DFT results

Cd$_{2}$Hg$_{4}$STe$_{5}$ (P3m1) by AM05 → calculated energy band gap 0.0 eV
γ-GaSe by r2SCANh → calculated energy band gap 1.9 eV; vs expt.: band gap = 2.0 eV
Mg9CdIn2 (P-3m1) by r2SCAN meta-GGA → calculated energy band gap 0.0 eV
B5P3Sb2 (R3m) by DFT-LDA (remark: doubtful: the gap is so narrow that the bands may be crossed or inverted) → calculated energy band gap 0.0 eV
MnFe$_{2}$Ni (P4/mmm), under 2.5 GPa by HSEsol → calculated energy band gap 0.0 eV
MnPtO$_{4}$ (I4$_{1}$md) by TASK → calculated energy band gap 0.0 eV
Ti$_{2}$Pt$_{2}$GeC (R3m) by HSE06 hybrid DFT → calculated energy band gap 1.3 eV
TaNbVN$_{3}$ (Amm2) by HSE06 hybrid DFT → calculated energy band gap 0.0 eV
LiCa$_{4}$Al$_{3}$N$_{6}$ (Im$\bar{3}$m) by HSE06 hybrid DFT → calculated energy band gap 0.8 eV
K$_{3}$TaSe$_{3}$S (Cm) by HSEsol → calculated energy band gap 3.3 eV
KMg$_{4}$Sb$_{3}$ (P4/mmm), under 2 GPa by HISS+SOC → calculated energy band gap 1.1 eV
Mo2RhIr (Pmmm) by HSE06 hybrid DFT → calculated energy band gap 0.0 eV